First-principles data

r²SCAN gives the (100) tetragonal ZrGeO<sub>4</sub> surface [#141] an ionization energy of 7.57 eV.
HSE gives orthorhombic Bi<sub>2</sub>O<sub>2</sub>(TeO<sub>3</sub>) [#36] a calculated band gap of 3.69 eV. Experiment gives Bi2O2(TeO3) (Aem2) a band gap of 3.21 eV.
r2SCAN's bands and phonons, by Fröhlich's formula predicts that orthorhombic HfSnO<sub>4</sub> [#65] has a Fröhlich coupling α of the more strongly coupled carrier, with r2SCAN's phonons of 3.2.
HSE predicts that MgS5 [P42] has a volume of 44.2 Å³/atom.
r²SCAN predicts that tetragonal AgP<sub>3</sub> [#122] has a shear modulus of 35 GPa and a Young's modulus of 91 GPa.
r²SCAN gives cubic Ba<sub>2</sub>BiMgO<sub>6</sub> [#225] a largest atomic moment of 0.17 μB, a magnetisation of 0.08 T, a size of the spin polarisation at Fermi level of 100 % and a lead of parallel spins over the best other order of 8 meV per magnetic atom.
GGA-PBEsol predicts that cubic Ti<sub>3</sub>TaN<sub>4</sub> [#221] has a formation energy of -1.73 eV/atom.
strained cells' levels (r2SCAN, without spin-orbit coupling) gives tetragonal ordered Ga<sub>0.5</sub>Al<sub>0.5</sub>Sb [#122] (temperature: 300, bands: hse06, carriers: electrons, doping: 19) an electrons' deformation potential of 3.1 eV.
HSEsol predicts that orthorhombic CsHgScTeSe<sub>2</sub> [#63] has a calculated band gap of 1.72 eV.
r2SCAN+rVV10 predicts that orthorhombic BiAs [#62] has a density of 8.59 g/cm³, a cohesive energy of 2.81 eV/atom and a states at Fermi level of 0.013 per eV per atom.
r2SCAN+U+rVV10 predicts that orthorhombic TlPbMn<sub>2</sub>SeBr<sub>5</sub> [#38] has a formation energy of -1.08 eV/atom.
r²SCAN gives tetragonal Sc<sub>4</sub>O<sub>5</sub>F<sub>2</sub> [#108] a shear modulus of 66 GPa and a Young's modulus of 172 GPa.